[r2SCAN] ScCo (space group Pm-3m): maximum local moment m_max = 1.18 Bohr magnetons, magnetization = 0.00 T, Fermi-level spin polarization magnitude = 0.0 %, lowest energy among non-FM spin configurations, referenced to FM = -22 meV per magnetic atom
[PBE] α′-Ga2S3 (space group Cc): atomic volume = 22.9 A^3/atom [lab value: volume = 21.34 Å³/atom (294 K, diffraction)]
[r2SCAN] Sr2GaOsO6 (space group I4/m): E_form = -2.30 eV per atom
[r²SCAN+rVV10] zirconium vanadium fluoride ZrVF6 (space group R-3): E_form = -3.68 eV per atom
[PBE] CuCr2S4 (space group P21/c): E_form = -0.24 eV per atom
[r²SCAN+rVV10] BaCuCO3F2 (space group P6_3/m): atomic volume = 12.1 A^3/atom [lab value: BaCuCO3F2 (Pbcm): volume = 12.48 Å³/atom (diffraction)]
[PBE] cesium hafnium telluride Cs2HfTe3 (space group C2/c), no spin: theoretical density = 4.91 g/cc, cohesion energy = 3.55 eV per atom
[r2SCAN] NaAu(CO3)2 (space group Cmme): magnetic moment per atom = 0.00 μ_B/atom
[HSE06] Y2TeSe2 (space group Immm): computed band gap E_g = 2.22 eV
[r2SCAN] barium zinc plutonium oxide Ba2ZnPuO6 (space group Fm-3m): magnetic moment per atom = 0.00 μ_B/atom
[vdW-DF3-opt2] mercury iodide HgI2 (space group Cmc2_1): E_form = -0.24 eV per atom [lab value: formation enthalpy = -24.6 kcal/mol (yellow, 298 K)]
[PBE] TaMn2 (space group Fd-3m): G-modulus = 83 GPa, elastic modulus (E) = 220 GPa
[r2SCAN] VFe2Ir3 intermetallic (space group C2/m): computed band gap E_g = 0.00 eV
[r²SCAN+rVV10] cesium lithium zirconium selenide Cs2Li2ZrSe4 (space group C222): magnetic moment per atom = 0.00 μ_B/atom
[PBE] CaBaAsH (space group P-6m2): magnetic moment per atom = 0.00 μ_B/atom
[PBE] lead aluminum oxide PbAl2O4 (space group P6_3): computed band gap E_g = 3.84 eV